1. ordered SrS0.75Se0.25 (space group Pm-3m): PET-MAD-S 1.6+D3(BJ) (machine-learned potential) softest optical mode frequency at q = 0 (negative if unstable) 78.44 cm^-1, direction-averaged lattice contribution to the thermal conductivity at 300 K 11.68 W/mK, average κ_L at 300 K (isotopically pure) 11.84 W/mK
2. Mg3ZnTi2O8 (space group R-3m): rigid-ion Morse (force field) atomic volume 10.7 A^3/atom
3. TiRu5 (space group Cmmm): BEEF-vdW computed E_gap 0.00 eV
4. CdIn2SiO6 (space group R3), ε_biax = +2.25% in the (0001) plane: r2SCAN strain energy E_s 14.25 meV atom⁻¹, mean in-plane normal stress in the tension-positive convention 8.690 GPa
5. Y6AgAu3In2 (space group I4mm): SevenNet-0 (machine-learned potential) formation energy per atom -0.68 eV atom⁻¹
6. Y2MnFe3Al4C2 (space group Fmmm): rMS-RPBEl (remark: doubtful: it includes the strain energy of another functional's geometry) formation energy per atom -0.29 eV atom⁻¹
7. Na2CdSTe (space group P3m1): rVV10 B_0 28 GPa
8. TiNb3Ru (space group R3m): HSE06 DOS within ~0.4 eV of E_F 0.762 states/eV per atom, ω_max(Γ) of the simulation cell 265.9 cm^-1, energy of mixing ΔE_mix (reference states: Ti4Ru and Nb4Ru, both in space group R-3m) 56.43 meV atom⁻¹
9. In2Al3As4Bi (space group R3m): PET-OMAD-S (machine-learned potential) shear modulus (VRH average) 25.47 GPa, Young's modulus (Voigt–Reuss–Hill average) 66.13 GPa, elastic stiffness constant C11 92.01 GPa, elastic stiffness constant C12 38.01 GPa, elastic stiffness constant C13 31.72 GPa, elastic stiffness constant C33 104.1 GPa
10. V4C3 (space group Cmmm): r2SCAN lattice constant a 5.755 angstrom, unit-cell edge length b 8.239 angstrom, unit cell dimension c 2.912 angstrom, D_calc 5.769 g cm⁻³, mean NN distance 2.016 angstrom, shortest interatomic distance involving V 1.995 angstrom
11. Ba2LaRuO6 (space group P-1), +1% biaxial strain in the (100) plane, other dimensions held: vdW-DF-C09 (remark: not the ground state; doubtful: the gap is so narrow that the bands may be crossed or inverted) computed E_gap 0.02 eV
12. vanadium aluminum carbide MAX phase (space group P63/mmc), uniaxial strain ε = -3% along [11-20]: HSE06 computed E_gap 0.00 eV [expt.: unstrained V2AlC (MAX phase, P63/mmc): band gap = 0 eV (a metal, no gap)]
13. PdSn2 (space group Pnnm): optB88-vdW atomic volume 23.3 A^3/atom [expt.: PdSn2 (I41/acd): volume = 21.37 Å³/atom (diffraction)]
14. Al7P3As4 (space group R3m): PBEsol atomic volume 21.8 A^3/atom
15. VFeCoGa (space group F-43m), -0.8% biaxial strain in the (001) plane: PBEsol+DMFT maximum dynamically screened moment of a d shell in the paramagnetic state 0.554 μ_B, maximum short-time (τ = 0) d-shell moment 1.789 μ_B, quasiparticle mass enhancement 1/Z 1.792
16. MoInZn2 (space group P4/mmm): PET-OMat-S (machine-learned potential) softest optical mode frequency at q = 0 (negative if unstable) 18.55 cm^-1